DFT results

crystal & space group & case & theory & remark & result & observed \\
\hline
Ag2Ga2STe3 & C2 & - & r2SCAN + spin-orbit coupling & The undoped crystal's own electrons and holes change the coefficient by 10 μV/K or more up to 10¹⁸ per cm³ at 900 K, and the second set's often at heavier doping and lower temperature too. Those values hang on the gap, and on giving electrons and holes the same relaxation time. r2SCAN usually makes a gap too narrow. HSE06 gives these bands a gap of 1.32 eV & intrinsic Seebeck coefficient at 600 K -485 uV/K; intrinsic Seebeck coefficient at 900 K -345 uV/K & - \\
B3KO9Zn4 & P2/c & - & DFT-r2SCAN & - & average volume per atom 13 A^3/atom & volume 12.70 Å³/atom (diffraction) \\
cubic argentous oxide & - & conduction electrons & r2SCAN + spin-orbit coupling & The undoped crystal's own electrons and holes change the coefficient by 10 μV/K or more up to 10¹⁹ per cm³ at 300 K, up to 10¹⁹ at 600 K and up to 10²⁰ at 900 K, and the second set's often at heavier doping and lower temperature too. Those values hang on the gap, and on giving electrons and holes the same relaxation time. r2SCAN usually makes a gap too narrow. HSE06 gives these bands a gap of 0.99 eV & Seebeck coefficient at 600 K and a carrier concentration of 1e+18 cm⁻³ -79 uV/K; Seebeck coefficient at 600 K and a carrier concentration of 1e+19 cm⁻³ -131 uV/K; Seebeck coefficient at 600 K and a carrier concentration of 1e+20 cm⁻³ -127 uV/K & - \\
4H-niobium(IV) selenide & P-6m2 & - & r2SCAN+rVV10 & - & NN Nb–Se separation 2.60 Å & - \\
AlCuSTe & I2_12_12_1 & hole-type charge carriers & HSE06 + spin-orbit coupling & - & Seebeck coefficient at 600 K and a carrier concentration of 1e+18 cm⁻³ 661 uV/K; Seebeck coefficient at 600 K and a carrier concentration of 1e+19 cm⁻³ 467 uV/K; Seebeck coefficient at 600 K and a carrier concentration of 1e+20 cm⁻³ 297 uV/K; Seebeck coefficient at 600 K and a carrier concentration of 1e+21 cm⁻³ 152 uV/K & - \\
Ba2BiCa2OSb & I4mm & - & r2SCAN+rVV10 & without LO-TO splitting & top zone-centre optical mode 294 cm⁻¹ & - \\
AgErSn & P6_3mc & - & r2SCAN + spin-orbit coupling & The undoped crystal's own electrons and holes change the coefficient by 10 μV/K or more up to 10²⁰ per cm³ at 300 K, up to 10²⁰ at 600 K and up to 10²¹ at 900 K, and the second set's often at heavier doping and lower temperature too. Those values, of which some even have their sign reversed, hang on the overlap, and on giving electrons and holes the same relaxation time. r2SCAN can close a real gap. In the DFT code and without spin-orbit coupling, HSE06 gives these bands no gap & n_i(300 K) 4.4e+20 per cm³; n_i(600 K) 4.7e+20 per cm³; n_i(900 K) 5.2e+20 per cm³ & - \\
MoS4W & Cmm2 & - & HSE06 + spin-orbit coupling & - & n_i(900 K) 1.2e+16 per cm³ & - \\
Ti2Pt2GaSb & I-42d & at 600 K & DFT-r2SCAN & - & phononic part of the thermal conductivity 7.5 W/(m·K); phonon thermal conductivity of the isotopically pure crystal 7.5 W/(m·K); phonon thermal conductivity for a grain size of 100 nm 4.2 W/(m·K); lattice contribution to the thermal diffusivity 3.4 mm²/s; volumetric heat capacity at constant volume 2.17 MJ/(m³ K); heat-capacity-weighted anharmonic phonon linewidth as a percentage of frequency 1.1 & - \\
Ca2H6Ru & Fm-3m & - & DFT-HSE06 & - & ε_inf 4.14; refraction index 2.03; double refraction 0.000; below-bandgap Fresnel reflectance 0.116; electronic polarizability volume 11.3 Å³ per formula unit & - \\
HgSe2Zn & Pmn2_1 & - & r2SCAN + spin-orbit coupling & The undoped crystal's own electrons and holes change the coefficient by 10 μV/K or more up to 10¹⁹ per cm³ at 600 K and up to 10¹⁹ at 900 K, and the second set's often at heavier doping and lower temperature too. Those values, of which some even have their sign reversed, hang on the gap, and on giving electrons and holes the same relaxation time. r2SCAN usually makes a gap too narrow. HSE06 gives these bands a gap of 0.82 eV & n_i(300 K) 4.4e+15 per cm³; n_i(600 K) 3.5e+17 per cm³; n_i(900 K) 2e+18 per cm³ & - \\
Cu2MnSiTe4 & I-42m & - & r2SCAN+rVV10 and PBEsol+U & - & maximum thickness-shear electromechanical coupling coefficient k² 0.1 %; largest effective transverse piezoelectric coefficient of a clamped film 0.05 C/m²; largest energy harvesting figure of merit e_31,f²/ε 0.02 GPa & - \\